Simulation summary

With LAK, we obtain for TaSbO5 (space group I4mm) (at 20 GPa) a CBM effective mass of 0.87 m_0. With SevenNet-0 (machine-learned potential), we obtain for α-N₄Si₃ (+1.8% shear strain between [0001] and [1-100]) an energy difference ΔE with respect to the unstrained lattice of 1.248 meV atom⁻¹ and a stress in shear of 2.081 GPa. Calculations on CuGaCl4 (space group Cmmm) (at 2 GPa) with DFT-PBEsol yield an a-axis lattice constant of 7.787 Å, a cell parameter along the b axis of 8.459 Å, a cell parameter along the c axis of 3.519 Å, a D_calc of 3.941 g/cc, a mean nearest-neighbour (NN) spacing of 2.359 Å and a minimum first-shell distance around Cu of 2.356 Å. Calculations on HfNbTi2O8 (space group Cmm2) with WC yield a largest local spin magnetic moment μ_spin of 0.204 Bohr magnetons. Calculations on monoclinic CoFe₃Pt₄ (space group C2/m, No. 12) with DFT-PBE yield a computed E_g of 0.0 eV. Calculations on hexagonal Ge₂Pd₆Si (space group P6̄, No. 174) (-2.4% biaxial strain in the (0001) plane) with DFT-r2SCAN yield an average DOS within approximately ±0.2 eV of the Fermi level of 0.215 states/eV per atom, an energy difference ΔE with respect to the unstrained lattice of 7.639 meV atom⁻¹ and an avg. in-plane stress (+ = tension) of -3.609 GPa. With DFT-PBE, we obtain for tetragonal CrO₆Pr₂V (space group P4/mmm, No. 123) an atomic volume of 12 Å³ per atom. With HSE06@PBE, we obtain for alpha-quartz SiO2 (space group P3121) (+2.25% biaxial strain in the (0001) plane) a computed minimum vertical band gap of 7.865 eV. Experimentally, unstrained SiO2 (P42/mnm) has an optical gap of 8.75 eV (single crystal, 290 K, optical absorption threshold). Calculations on Ruddlesden–Popper O₇Ru₂Sr₃ (space group I4/mmm, No. 139) (-0.75% biaxial strain in the (100) plane) with DFT-PBE yield a cell parameter along the c axis of 20.32 Å, a D_calc of 6.001 g/cc, a mean nearest-neighbour (NN) spacing of 2.125 Å, a minimum first-shell distance around O of 1.971 Å, a d_max from O to its first coordination shell of 2.000 Å and a (100) out-of-plane strain of 0.380 %. In the lab, unstrained O7Ru2Sr3 (I4/mmm) shows a = 3.887, c = 20.732 Å (295 K, powder X-ray diffraction). Calculations on tetragonal Ba₂Ca₂HgMn₃O₈ (space group P4/mmm, No. 123) with DFT (LDA) yield an atomic volume of 14 Å³ per atom. With optB88-vdW, we obtain for 2H-MoTe2 (space group P63/mmc) an atomic volume of 27 Å³ per atom. When MoTe2 (P63/mmc) is measured, the volume is 24.96 Å³/atom (diffraction). Calculations on ZrSi5N8 (space group Pm) with PET-MAD-S 1.6 (machine-learned potential) yield an enthalpy of formation of -1.2 eV/atom.